Computed values

Compound & Space group & Functional & Average volume per atom [Å3/atom] & measured \\
\hline
monoclinic RbB2F7 & C2 & r²SCAN+rVV10 & 13.4 & - \\
rhombohedral CuI & R-3m & r²SCAN+D4 & 27.3 & CuI (F-43m): volume 27.74 Å³/atom (diffraction) \\
trigonal K3PtH6 & P-3m1 & r2SCAN & 21.0 & - \\
orthorhombic VO(OH) & Pmn2_1 & r²SCAN+D4 & 8.1 & - \\
B2 CaCd & Pm-3m & PBE & 28.5 & - \\
cubic HfWSi & F-43m & r2SCAN & 19.6 & - \\
orthorhombic Cu2ZrSeS2 & Pmma & HSE06 & 19.2 & - \\
tetragonal CaPt3P & P4/nmm & r²SCAN+rVV10 & 17.4 & - \\
tetragonal BaBiPo3 & P4/nmm & r²SCAN+rVV10 & 38.5 & - \\
C2H & P-3m1 & LDA & 6.0 & - \\
monoclinic Ba2Bi2O5 & P2_1/c & r2SCAN & 18.9 & - \\
monoclinic ordered Ta0.5Nb0.5S2 & P2/m & optB86b-vdW & 19.2 & - \\
Li9Sr2Cu2N5 & Cmmm & r2SCAN & 13.1 & - \\
rhombohedral ordered In0.5Ga0.5Te & R3m & HSE06+D3 & 31.1 & - \\
rhombohedral Mg2Rh4TlSn & R-3m & r2SCAN & 15.8 & - \\
orthorhombic TaO(PO4) & Imm2 & HSE06 & 11.8 & TaO(PO4) (P21/c): volume 14.08 Å³/atom (diffraction) \\
Mn3Ge2Te5 & P-3m1 & r²SCAN+rVV10 & 25.0 & - \\
rhombohedral HgUO4 & R-3m & r²SCAN+rVV10 & 12.9 & - \\
rutile TiO2 & P42/mnm & PBEsol & 10.3 & volume 10.39 Å³/atom (300 K, diffraction) \\
trigonal CdIn2Te3 & P3m1 & r²SCAN+rVV10 & 35.2 & - \\
cubic LiRaF3 & Pm-3m & HSE06 & 13.7 & - \\
Na5BaHg2 & P4/mmm & r²SCAN+rVV10 & 32.2 & - \\
monoclinic Cs3Cu2Zn2Te7 & C2/m & r²SCAN+rVV10 & 32.9 & - \\
calcite-type AlBO3 & R-3c & r2SCAN & 7.9 & volume 7.91 Å³/atom (diffraction) \\